## ordered CoGe0.25Si0.75 (space group R3), under an applied pressure of 4 GPa
LDA results
atomic volume: 10.5 Å3/atom

## Sb (space group P4/mmm)
LDA results
atomic volume: 28.4 Å3/atom
expt.: Sb (R-3m): volume 30.14 Å³/atom (diffraction)

## Fe2CoNi (space group P4/mmm), -0.75% biaxial strain in the (001) plane
PET-OMat-S (machine-learned potential) results
atomic volume: 11.4 Å3/atom

## CrSi2-type tantalum digermanide, under uniaxial strain of +0.5% in the [0001] direction
PBEsol results
atomic volume: 15.9 Å3/atom
expt.: unstrained TaGe2 (P6222): volume 15.79 Å³/atom (diffraction)

## HCrO2 (space group Pm)
MACE-MPA-0 (machine-learned potential) results
remark: doubtful
atomic volume: 8.8 Å3/atom
expt.: HCrO2 (Pmn21): volume 7.82 Å³/atom (diffraction)

## NbN (space group Fm-3m)
r2SCAN results
atomic volume: 10.7 Å3/atom
expt.: volume 10.57 Å³/atom (diffraction)

## Ba4HfZr3O12 (space group Im-3m), -2% biaxial strain in the (001) plane
PET-OMAD-S (machine-learned potential) results
atomic volume: 14.1 Å3/atom

## ZrMoO5 (space group Pm), ε_biax = +0.5% in the (010) plane
CHGNet 0.3.0+D3(BJ) (machine-learned potential) results
atomic volume: 14.0 Å3/atom

## SnSi5 (space group P2_1/m), ε_biax = +1% in the (001) plane
PET-MAD-S 1.6 (machine-learned potential) results
atomic volume: 22.6 Å3/atom

## AlMo (space group P3m1)
PET-OMAD-S (machine-learned potential) results
atomic volume: 15.4 Å3/atom

## ScNbPS2 (space group R3m)
optB88-vdW results
atomic volume: 19.7 Å3/atom

## ordered Sc0.5In0.25Al0.25N (space group Cmmm), under uniaxial strain of -2% in the [100] direction
MACE-MPA-0 (machine-learned potential) results
atomic volume: 11.0 Å3/atom

## ordered InTe0.5Se0.5 (space group Cm), under uniaxial strain of -0.8% in the [100] direction
PBE+D4 results
atomic volume: 32.5 Å3/atom

## carborundum (SiC) (space group Pmm2)
PBE results
atomic volume: 10.7 Å3/atom
expt.: SiC (R3m): volume 10.33 Å³/atom (diffraction)

## cubic potassium cadmium trifluoride (space group Pm-3m)
SevenNet-0 (machine-learned potential) results
atomic volume: 17.9 Å3/atom
expt.: KCdF3 (Pnma): volume 16.13 Å³/atom (diffraction)

## copper zinc tin selenide (Cu2ZnSnSe4) (space group I-42m)
r2SCAN results
atomic volume: 23.1 Å3/atom
expt.: volume 22.93 Å³/atom (diffraction)

## ZrW2HfSi4 (space group Pmm2), at 4 GPa
r2SCAN results
atomic volume: 15.9 Å3/atom

## MgSeO4 (space group Cmcm), +1.5% biaxial strain in the (001) plane
PET-MAD-S 1.6 (machine-learned potential) results
atomic volume: 12.4 Å3/atom

## MgIr6Ga6 (space group P6/mmm), under an applied pressure of 4 GPa
PBEsol results
atomic volume: 15.3 Å3/atom

## w-BN (space group P63mc), +2.4% biaxial strain in the (0001) plane
PET-OMAD-S (machine-learned potential) results
atomic volume: 6.1 Å3/atom
expt.: unstrained BN (F-43m): volume 5.91 Å³/atom (diffraction)

## B2 CoFe, under uniaxial strain of +2.4% in the [001] direction
MEAM (force field) results
atomic volume: 11.7 Å3/atom
expt.: unstrained CoFe (Pm-3m): volume 11.66 Å³/atom (diffraction)

## Zr2PdPtGeSi (space group Pmm2)
PBEsol results
atomic volume: 18.9 Å3/atom

## ordered P2Se0.5S2.5 (space group Cm), under an applied pressure of 1 GPa
PET-MAD-S 1.6+D3(BJ) (machine-learned potential) results
atomic volume: 19.7 Å3/atom

## Ta3Hg (space group Pm-3m)
PBEsol results
atomic volume: 17.9 Å3/atom